Simulation summary

BEEF-vdW run on Ag1 Cu1 in P4/mmm, tetragonal, -2% uniaxial strain along [100] finished: E_strain = 1.272 meV per atom, uniaxial normal stress (compression negative) = -1.433 GPa
rev-vdW-DF2 run on MoPd7 in I4/mmm, -2.25% biaxial strain in the (100) plane finished: density of states within about 0.2 eV of the Fermi energy = 0.913 states/eV per atom
LDA+SOC run on Mo3 Pt2 W3 in P4̄m2, tetragonal, +2.4% biaxial strain in the (001) plane finished: density of states within about 0.2 eV of the Fermi energy = 0.900 states/eV per atom
DFT-PBEsol run on MgSiSe3 in C2/c finished: formation energy per atom = -0.68 eV/atom
PET-MAD-S 1.6 (machine-learned potential) run on rock-salt GaN finished: polycrystalline longitudinal sound velocity = 7.829 km/s, polycrystalline transverse sound velocity = 4.492 km/s, Debye characteristic temperature from elastic data = 704.2 K [experiment: GaN (P63mc): transverse speed of sound = 4.444 km/s (single crystal, average of measured single-crystal elastic constants), Debye temperature = 653 K (single crystal, from elastic constants, average of measured single-crystal elastic constants); GaN (wurtzite, P63mc): longitudinal speed of sound = 8 km/s]
DFT-r2SCAN run on dhcp Co, spins ferromagnetic finished: density of states within about 0.4 eV of the Fermi energy = 0.759 states/eV per atom, degree of spin polarisation around E_F = -66.43 %, largest single-site spin moment (m_max) = 1.896 μB [experiment: Co (phase not stated): ordered moment = 1.71 μB (for Co, net of 3d and 4s parts, neutron diffraction)]
DFT-PBEsol run on Nb1 Sb1 Ti1 in Pnma, orthorhombic (remark: without LO-TO splitting) finished: highest Γ-point phonon frequency = 278 1/cm
EAM (force field) run on Co4 Cu1 Pt1 in Pmm2, orthorhombic finished: volume = 11.7 Å³/atom
rMS-RPBEl run on Al1 C4 Cs2 O12 Sc1 in P1̄, triclinic finished: formation energy per atom = -1.90 eV/atom
DFT-PBEsol run on Fe1 Ni4 Pt4 in I4/mmm, tetragonal finished: volume = 12.7 Å³/atom
SCAN0 run on H2CdF4 in C2/m, on the lattice of H2HgF4 finished: calculated minimum direct energy gap = 7.497 eV
PET-OMat-S (machine-learned potential) run on Co1 Fe3 Ni12 in P4/mmm, tetragonal finished: volume = 11.0 Å³/atom
rSCAN run on Li4HF3 in Pm-3m finished: conduction-band effective mass = 1.22 m₀
DFT-r2SCAN run on Ag1 In1 S1 Te1 in R3m, rhombohedral finished: volume = 29.5 Å³/atom
r²SCAN+D3(BJ) run on Ne in Fm3̄m, cubic finished: Hill shear modulus = 2.33 GPa, E_Hill = 5.92 GPa, C11 = 6.13 GPa, C12 = 3.39 GPa, C44 = 3.33 GPa
DFT-r2SCAN run on MoSn4C5 in P3m1 finished: volume = 15.5 Å³/atom